Computed values

LiCaP (space group P-62m), (10-10)-oriented surface, film 12.0 angstroms in thickness by HSE06@PBE -> VBM depth below vacuum 3.3 eV
InAlO3 (space group Cc), (0 1 0)-oriented surface, film 12.3 angstroms in thickness by PBEsol+D3(BJ) -> VBM depth below vacuum 6.6 eV
ordered In0.5Ga0.5S, 2D form by GGA-PBE (remark: doubtful) -> VBM depth below vacuum 6.4 eV
CdI2-type MgI2 (space group P-3m1), sheet, 4 layers by PBE+D3 -> VBM depth below vacuum 6.4 eV
sodium bismuth disulfide (NaBiS2) (space group R-3m), (11-20)-oriented surface, film 8.0 angstroms in thickness by r²SCAN -> VBM depth below vacuum 4.9 eV
Sb2SeTe2 (space group R-3m), 2D form, 1 monolayer by r2SCAN+rVV10 (remark: doubtful) -> VBM depth below vacuum 5.0 eV
disilicon dinitride oxide (Si2N2O), thin (110)-oriented layer, around 9 angstroms thick, outermost nitrogen swapped out for phosphorus by GGA-PBEsol -> VBM depth below vacuum 5.8 eV
Na3As-type trisodium antimonide, (0001)-oriented surface, film 14.3 angstroms in thickness by PBE+D3(BJ) -> VBM depth below vacuum 2.8 eV [measured: Na3Sb (P63/mmc): ionisation energy 3.1 eV (film, effective photoemission threshold of photocathode)]
InGaAl2P4 (space group Cm), (010) surface, 5.9 Å film by LAK -> VBM depth below vacuum 5.8 eV
quartz (silicon(IV) oxide) (space group P3_221), (0001)-oriented surface, film 9.1 angstroms in thickness by HSE06@PBE -> VBM depth below vacuum 9.8 eV [measured: SiO2 (amorphous): ionisation energy 9.4 eV]
elemental phosphorus (P), Sb substitutional in a sheet, 5.56% Sb-doped by HSE06@PBE (remark: doubtful) -> VBM depth below vacuum 6.5 eV
ordered Mg0.5Cd0.5Cl2 (space group C2/m), 2D form, 1 monolayer by LDA -> VBM depth below vacuum 8.2 eV
Mg2PCl (space group P3m1), (11-20) surface, 7.9 Å film by HSE06@PBE -> VBM depth below vacuum 5.5 eV
ordered Mg0.5Cd0.5S (space group P3m1), (11-20)-oriented surface, film 6.0 angstroms in thickness by r2SCAN+D4 -> VBM depth below vacuum 6.4 eV
Ruddlesden-Popper barium orthoplumbate, (0 0 1)-oriented surface, film 20.1 angstroms in thickness by HSE06@PBE -> VBM depth below vacuum 4.9 eV
InSb, (110) film, about 12 Å thick, with Bi for the outermost Sb by GGA-PBE -> VBM depth below vacuum 4.1 eV
AsPTe3, 2D form by LDA -> VBM depth below vacuum 4.6 eV
InGa5Se4S2 (space group Cm), 2D form, 1 monolayer by r2SCAN+D3(BJ) (remark: doubtful) -> VBM depth below vacuum 6.2 eV
ordered Hf0.5Zr0.5O2 (space group P2_1), (0 0 1)-oriented surface, film 10.5 angstroms in thickness by GGA-PBE -> VBM depth below vacuum 3.8 eV
HfSiO4 (space group F-43m), (110) surface, 11.7 Å film by GGA-PBE -> VBM depth below vacuum 5.4 eV
Ge2BiSbTe5 (space group Cm), (0 1 0)-oriented surface, film 12.3 angstroms in thickness by HSE06 (remark: doubtful: differences from other cells or methods may come from unequal k-meshes, smearings or other settings) -> VBM depth below vacuum 5.1 eV
ZnTe (space group F-43m), (110) surface, 6.4 Å film by PW91 -> VBM depth below vacuum 5.2 eV [measured: ionisation energy 5.76 eV ((110) face)]
alpha-germanium(II) sulfide, 2D form, 2-layer stack by r²SCAN -> VBM depth below vacuum 5.1 eV [measured: GeS (orthorhombic (GeS-type, Pnma)): ionisation energy 5.7 eV (photoemission)]
Mo4SeS3Te4, sheet by LDA (remark: doubtful) -> VBM depth below vacuum 6.0 eV
InGaN2 (space group P3m1), (11-20) surface, 8.4 Å film by RPBE -> VBM depth below vacuum 5.1 eV
ordered InSe0.5S0.5 (space group P-3m1), 2D form, 1 monolayer by vdW-DF-cx (remark: doubtful) -> VBM depth below vacuum 6.4 eV
rock salt sodium hydride, (1 1 0)-oriented surface, film 5.1 angstroms in thickness by revPBE+D3 -> VBM depth below vacuum 4.0 eV
gray tin (elemental tin), (0 0 1)-oriented surface, d_slab = 10.0 Å, hydrogen termination by PBEsol+D3(BJ) -> VBM depth below vacuum 4.9 eV
aluminium monoselenide (AlSe) (space group C2/m), 2D form, 2-layer stack by HSE06@PBE -> VBM depth below vacuum 5.4 eV
beta-Si3N4 (space group P63/m), (0001) surface, 5.8 Å film by GGA-PBEsol -> VBM depth below vacuum 6.2 eV
dibismuth tritelluride (Bi2Te3), Si replacing Bi in a sheet, 7.14% Si-doped by HSE06 -> VBM depth below vacuum 5.3 eV
rutile germanium(IV) oxide (space group P4_2/mnm), (1 1 0)-oriented surface, film 12.7 angstroms in thickness by LDA -> VBM depth below vacuum 8.2 eV